First-principles data

cubic CsO4Cl, under uniaxial strain of -1% in the [110] direction
functional: r²SCAN
atomic volume: 20.1 Å3/atom
lab value: unstrained CsO4Cl (F-43m): volume = 21.01 Å³/atom (diffraction)

Na2LiS3 (space group Amm2), -1% biaxial strain in the (001) plane
functional: GGA-PBEsol
atomic volume: 19.8 Å3/atom

Ge3Sb2Se3Te3 (space group C2/m), (001)-plane biaxial strain: +0.8%
functional: DFT-LDA
atomic volume: 26.3 Å3/atom

Mn3Se2 (space group P4mm)
functional: GGA-PBEsol
atomic volume: 15.1 Å3/atom

Pt2ZnAg (space group P4/mmm), -3% biaxial strain in the (001) plane
functional: GGA-PBEsol
atomic volume: 14.7 Å3/atom

HfNb3Si4 (space group Pmmm), at 4 GPa
functional: PET-MAD-S 1.6 (machine-learned potential)
atomic volume: 15.7 Å3/atom

B1 SrTe
functional: r²SCAN
atomic volume: 37.6 Å3/atom

Y2Sc3N5 (space group Immm)
functional: PET-OMAD-S (machine-learned potential)
atomic volume: 12.4 Å3/atom